Calculated properties

Formula; Space group; System; Method; Result; lab value
α-copper(I) gallium oxide; -; neutral vacancy on the copper sublattice (VCu), calculated in a cell of 28 atoms; r²SCAN; "mean outward NN displacement Δr around the defect 0.034 angstrom; greatest distance moved by any host atom 0.063 angstrom"; -
L12-ordered AgAu3; -; -; GGA-PBE; volume per atom 17.8 Å³/atom; -
tungsten disulphide (WS2); P63/mmc, #194; free-standing 2D crystal, 3-layer slab; PBE0@PBE; electron affinity χ 3.42 eV; WS2 (R3m): electron affinity = 3.62 eV (film, 1 layer, inverse photoemission with UPS)
wurtzite zinc(II) oxide; P63mc, #186; -; DFT-LDA; formation energy per atom -1.74 eV/atom; formation enthalpy = -1.8 eV/atom (298 K)